Calculated properties

a-HfO<sub>2</sub> with a surface OH coverage of 6.7 per nm², reaction Hf(NMe2)4 → HfC8H24N4(H)* (in which the surface's O-H bond parts, with what it took from the surface in brackets; Hf(NMe2)4 = tetrakis(dimethylamido)hafnium) at a full inhibitor layer of butylphosphonic acid (bound by BuPO3H2 + OH* → PC4H10O3* + H2O; 3.3 per nm²), less one molecule per cell,, A = 1.19 nm² per cell by r2SCAN+rVV10 (remark: not checked against measurements; one patch of a glass that a learned potential made) => reaction energy (from the separated reactants to the adsorbed products) -1.78 eV
O vacancy in the vicinity of the a-In<sub>3</sub>GaZn<sub>2</sub>O<sub>8</sub>/a-Al<sub>2</sub>O<sub>3</sub> interface, at a depth of 3.9 Å in amorphous In<sub>3</sub>GaZn<sub>2</sub>O<sub>8</sub> from interface 1, with 1 Ga, 2 In and 1 Zn nearest neighbors by HSE06 hybrid DFT (remark: one site in one model; a charge may be bound only by the small cell; this method missed its lab check) => isotropic In-115 hyperfine coupling of the atom with the most spin (charge state +1) 4239.9 MHz
wurtzite-phase Al<sub>0.75</sub>Sc<sub>0.25</sub>N in which arsenic occupies 8.33% of the anion positions, unstressed, disorder represented by a single Al<sub>36</sub>Sc<sub>12</sub>N<sub>44</sub>As<sub>4</sub> quasirandom cell by r2SCAN meta-GGA (remark: the same calculation in r2SCAN+rVV10 missed its lab check) => optical permittivity perpendicular to c 5.42, optical permittivity along c 5.87
tau-Ni<sub>23</sub>B<sub>6</sub> by rev-vdW-DF2 => volume 9.7 Å³/atom; vs expt.: volume = 10.74 Å³/atom (diffraction)
Ni2Si (space group Pnma), Al on Si's site by RPBE + defect scattering theory (remark: not checked against measurements) => residual resistivity in the dilute limit (averaged over directions) 2.78 μΩ cm per at.%
amorphous InGaZnO<sub>4</sub>, O atom (neighbours Ga at 1.97 Å (which has 4 O), Zn at 2.04 Å (4 O), Zn at 2.09 Å (4 O), In at 2.17 Å (4 O); 3.3 Å from the defect) at an O vacancy holding one H (charge 0; as H on metal; the missing O was bonded to 2 In, 1 Ga and 1 Zn; nearest metals Ga at 2.1 Å, In at 2.2 Å, Zn at 2.3 Å, In at 2.3 Å and Zn at 3.3 Å) by LAK on r2SCAN geometries (remark: a learned potential made the glass; the structure isn't a minimum in HSE06; it may ionize in a larger cell; this form is never the stable one in HSE06) => net s spin on the atom (in its PAW sphere) 0.006 electrons, net p spin on the atom (in its PAW sphere) 0.048 electrons
amorphous SiO2, one CO2 molecule, at one cell's bottleneck, in a ring of 9 Si and 9 O atoms, centred 2.19 Å from the nearest atom of the undisturbed glass, closest contact C to O 2.53 Å by transition-state theory on r2SCAN+rVV10 (remark: not checked against measurements; a learned potential made the glass; may hold only below about 10^4 Pa; uncertain by an order of magnitude or more; a real film may be far more permeable) => log10 of the permeability in mol/(m s Pa) (that cell's, dilute gas, 25 °C) -27.8
2H-WSe<sub>2</sub> (space group P6<sub>3</sub>/mmc), Ca<sub>W</sub>, at the chemical-potential limit giving the lowest formation energy, Δμ(Ca) = -4.65 eV, Δμ(W) = -1.83 eV (elemental references) by r2SCAN+rVV10 with HSE06 band edges (remark: the defect may not keep this charge in a larger cell; not checked against measurements) => formation energy with Fermi level at valence band top (charge +1) 4.60 eV
Si–H oxidation in Si(SiH<sub>3</sub>)<sub>2</sub>(OH)–H (Si cluster model) by CH3CO3H(aq), 3 additional explicit water molecules, 1 M etchant, single-step oxidation, alternative to the lowest pathway found by r2SCAN-D4/SMD//B3LYP-D4 (remark: this method missed its lab check) => Gibbs energy barrier at 25 °C (largest rise from the reactants or any minimum reached first) 63.4 kJ/mol
zircon-type ZrSiO<sub>4</sub>, P<sub>Si</sub>, global-minimum configuration found for each charge state by r2SCAN meta-GGA (remark: not checked against measurements) => relaxation volume (charge +1, Fermi level at the valence band top) -1.7 Å³, relaxation volume (charge +1, Fermi level at the conduction band bottom) 2.8 Å³, slope of the formation energy with tensile biaxial strain in the (001) plane (charge +1, Fermi level at the valence band top) -8 meV/%, slope of the formation energy with tensile strain under uniaxial stress along [100] (charge +1, Fermi level at the valence band top) -4 meV/%
GaN (wurtzite), Gd content 16.7% of cation sites, (0001) epitaxial film, 0% biaxial strain, alloy modeled by one Ga<sub>40</sub>Gd<sub>8</sub>N<sub>48</sub> SQS by r2SCAN+rVV10 (remark: not checked against measurements) => electromechanical coupling kt² 4.3 %
tetragonal Nb<sub>4</sub>CoP (space group P4/mcc), relaxed using the r2SCAN functional by r2SCAN + spin-orbit coupling + Boltzmann transport with a constant relaxation time (remark: the same calculation in r2SCAN missed its lab check on Hall coefficients for a constant mean free path; the mean Hall coefficient's sign depends on the scattering that is assumed) => ordinary weak-field Hall coefficient at 295 K (negative if electron-like) (field along a) -8.19 ×10⁻¹⁰ m³/C, ordinary weak-field Hall coefficient at 295 K (negative if electron-like) (field along c) -1.29 ×10⁻¹⁰ m³/C, ordinary weak-field Hall coefficient at 295 K (negative if electron-like) (averaged over directions) -5.89 ×10⁻¹⁰ m³/C
Cl_Co at the Σ11 (113)[1-10] symmetric tilt grain boundary in CaF2-type CoSi<sub>2</sub>, on a Co site at a distance of 3.5 Å from the grain boundary plane, 1 solute atom per 0.94 nm² of boundary by r2SCAN meta-GGA (remark: not checked against measurements) => segregation energy from a substitutional site in bulk CoSi2 (negative if bound) 0.83 eV
freestanding anatase (I41/amd) TiO<sub>2</sub> (112) slab with 6 cation layers, HF uptake: 1 per 29 Å² per face by r2SCAN+rVV10 (remark: not checked against measurements) => mean bond length of OH bound to 2 cations (at the surface) 1.99 Å, mean Bader charge of OH bound to 2 cations (at the surface) -0.58 e
adsorbed CH<sub>3</sub>NCH on β-phase Mo<sub>2</sub>N(001) with a mixed Mo–N termination by rev-vdW-DF2 => net Bader charge on the adsorbate -0.96 e, work function change on adsorption (one adsorbate per 1.08 nm²) -0.21 eV, highest harmonic wavenumber of the adsorbate 3013 cm-1
[WO<sub>2</sub>(C<sub>6</sub>H<sub>6</sub>O<sub>7</sub>)(OH)]- in aqueous media, octahedral, singlet, ligand bound by 1 alcohol O and 2 carboxyl O, protonated at carboxyl O ×2; ligand, in any protonation state: citrate by B3LYP-D4/C-PCM with 12 explicit outer waters => mean bond length from W to the ligand's alcohol O 1.956 Å, mean bond length from W to the ligand's carboxyl O 2.270 Å, mean bond length from W to oxo 1.757 Å, mean bond length from W to hydroxide 1.896 Å, number of hydrogen bonds donated to the outer waters 3, number of hydrogen bonds accepted from the outer waters 8